Simulation summary

Compound; Symmetry; System; Theory; Remark; Result; experiment
Cr7Ge; Pm-3; -; hybrid DFT (HSE06); -; mean atomic volume 11.4 A^3/atom; -
Ta2MoSe4Te2; P3m1, No. 156; -; r2SCAN+rVV10; -; calculated band gap 0.00 eV; -
MgHfPtZn; P42/mmc, No. 131; under biaxial strain of +1.2% in the (001) plane; DFT (PBEsol); -; mean atomic volume 16.9 A^3/atom; -
Y2CrRu2; Immm; -; HSE12; doubtful: it relaxed to a cell whose proportions differ from the given one's by over 8%; mean atomic volume 19.2 A^3/atom; -
MgPt2Al; P4/mmm, No. 123; -; DFT (r2SCAN); -; bulk elastic modulus 162 GPa; -
Ag2ZnSnSTe3; Cm; +2% biaxial strain in the (001) plane, other dimensions held; hybrid DFT (HSE06); -; calculated direct band gap 0.393 eV; -
ordered MgS0.25Se0.5Te0.25; Ama2, No. 40; -; DFT (r2SCAN); -; "mh* (harmonic average over directions) 0.543 m_0; optical transition energy (median) 6.577 eV; energy difference ΔE with respect to the I-42m ordered configuration 13.79 meV per atom"; -
SrClI; C2/m, No. 12; in the CaClI lattice; HSE06+D3(BJ); -; calculated direct band gap 5.044 eV; -
SnAsS3; C2/m, No. 12; -; hybrid DFT (HSE06); -; "photon energy at which the absorption coefficient reaches 10 μm⁻¹ 2.457 eV; optical reflectivity at a wavelength of 589 nm 31.93 %; n at 589 nm 3.598; Im(ñ) at 193 nm 2.007"; -
AgZnIn2; R-3m, No. 166; -; PET-OMAD-S (machine-learned potential); -; bulk elastic modulus 62 GPa; -
CsAgO; I4/mmm; on the lattice of CsAuO; DFT (r2SCAN); -; bulk elastic modulus 25 GPa; -
Ti2SnN; P63/mmc, No. 194; -; DFT-LDA; -; DOS near EF (about ±0.2 eV) 0.763 states/eV per atom; -
Mn3Rh; P-4m2; -; BEEF-vdW; -; "DOS near EF (about ±0.4 eV) 1.070 states/eV per atom; largest local magnetic moment (spin contribution) 2.301 Bohr magnetons"; Mn3Rh (Pm-3m): ordered moment = 3.5 μB (for Mn, triangular structure, neutron diffraction)
TiSn2Se6; -; atomically thin sheet, in-plane εxx = εyy = +4%; BLYP; -; valence band maximum below the vacuum level 5.78 eV; -
Ti7CoCu8; Pmm2, No. 25; -1.5% uniaxial strain parallel to [001]; DFT (r2SCAN); -; "maximum distance from Co to its first-shell neighbors 3.117 Å; mean transverse strain ε_trans 0.585 %"; -
carbon dioxide (CO2); P42/mnm, No. 136; external pressure of 0.5 GPa; DFT-LDA; -; mean atomic volume 12.0 A^3/atom; CO2 (Pa-3) at ambient pressure: volume = 14.82 Å³/atom (150 K, diffraction)